First-principles data

## La$_3$Rh$_2$Ge$_4$ (space group C2/m)
r²SCAN results
shear modulus of elasticity: 45 GPa
elastic modulus: 115 GPa

## HfGa (space group Cmcm), no spin
r²SCAN results
cell volume per atom: 18.5 Å³/atom
experiment: HfGa (Pbcm): volume 18.35 Å³/atom (diffraction)

## MoMn$_3$As$_3$ (space group P-1)
r2SCAN+rVV10 results
cell volume per atom: 16.6 Å³/atom

## Al$_2$N (space group Pc)
r²SCAN results
magnetic moment: 0.00 μ_B/atom

## YGa$_4$N$_5$ (space group Pmn2$_1$)
r²SCAN results
calculated minimum vertical gap between the valence and conduction bands: 2.49 eV

## KCu2H3S2O10 (space group C2/m)
r²SCAN results
maximum altermagnetic spin splitting: 0.18 eV
average AM spin splitting: 0.031 eV
energy by which the lowest altermagnetic ordering is favored over its best non-AM competitor: 0.2 meV per magnetic atom

## Co$_7$H (space group R-3m)
PBEsol+DMFT at 600 K with a fixed double counting results
magnetic-ion contribution to the states at the poorer edge of the DMFT gap (0 if there is no gap or a wide band sets it): 0.00 %

## MnAuF$_3$ (space group I4/mmm)
r2SCAN+U results
remark: the magnetic order is undecided
magnetic moment: 0.87 μ_B/atom

## YSi$_2$N$_3$ (space group Amm2)
r²SCAN results
density ρ: 4.07 g cm⁻³
energy above the convex hull of competing phases: 82 meV atom⁻¹
E$_{coh}$: 6.01 eV per atom

## MnCoAl (space group P42/mnm), (100) surface
r²SCAN results
surface energy γ: 2.04 J/m²

## Be$_2$AlPN$_4$ (space group I-42m)
r²SCAN results
shear modulus of elasticity: 176 GPa
elastic modulus: 421 GPa

## NbSeO$_4$ (space group P1)
HSE06+D3 results
cell volume per atom: 15.4 Å³/atom